Simulation summary

crystal	space group	system	functional	remark	result	experiment
Rh$_{2}$Cu$_{3}$	#139	-	DFT (PBEsol)	doubtful	net moment 0.15 μB/atom	-
rutile iridium(IV) oxide	-	-	SCAN+rVV10	-	energy of formation -0.96 eV/atom	formation enthalpy -243 kJ/mol (298 K, Barin thermochemical tables)
Sc$_{2}$AlN$_{3}$	#139	-	r2SCAN meta-GGA	without LO-TO splitting	top optical phonon 740 cm-1	-
chalcopyrite beryllium silicon nitride	#122	under 10 GPa	DFT (PBEsol)	-	theoretical band gap 3.40 eV	-
CaMg3Si2	Pn-3m	-	DFT (PBEsol)	doubtful: the gap is so narrow that the bands may be inverted	hole mass (harmonic mean over directions) 0.281 m_e	-
Zr$_{2}$PdNi$_{3}$Al$_{2}$	#156	-	r2SCAN meta-GGA	-	energy of formation -0.69 eV/atom	-
HfSnSe$_{4}$	#10	fixed HfTiSe$_{4}$ cell	rVV10	-	lowest optical phonon at the zone centre (negative if imaginary) 40.05 cm⁻¹	-
ordered Cd$_{0.75}$Hg$_{0.25}$S$_{0.25}$Se$_{0.75}$	#38	-	SG4	-	theoretical band gap 0.16 eV	-
NaLiAgBi	#216	fixed NaLiAgSb cell	DFT-LDA	-	lowest optical phonon at the zone centre (negative if imaginary) 112.5 cm⁻¹	-
BaPdBiO$_{6}$	#149	-	DFT (PBEsol)	-	bulk modulus 84 GPa	-
elemental chlorine (Cl)	#64	-	r2SCAN+D3(BJ)	-	theoretical band gap 2.61 eV	-
Zn$_{3}$SeTe$_{2}$	#44	-	WC	-	hole mass (harmonic mean over directions) 0.186 m_e	-